Simulation summary

Ga3PAs2 (P3m1) by DFT-HSE06 → calculated E_g^dir 1.546 eV
GeF2 (P42/mnm) by DFT-HSE06 → calculated VBM–CBM gap 4.08 eV
Nb2VN3 (Immm) by DFT-r2SCAN → magnetization M 0.28 Bohr magnetons per atom
Sn3WO8 (P2) by DFT-PBE → V/N 13.2 Å^3/atom
C14 Laves phase TiFe2, uniaxial strain ε = +3% along [11-20] by EAM (force field) → V/N 13.4 Å^3/atom; vs measured: unstrained TiFe2 (P63/mmc): volume = 13.00 Å³/atom (diffraction)
Li2CdPd (Fm-3m) by DFT-PBE → DOS near E_F (about ±0.2 eV) 0.325 states/eV per atom
La3ScO6 (R-3) by DFT-PBE → E_form -3.48 eV/atom
Ga4ISe2S (Cm) by PET-MAD-S 1.6 (machine-learned potential) → lowest Γ-point phonon frequency excluding acoustic modes (imaginary reported as negative) -47.32 cm⁻¹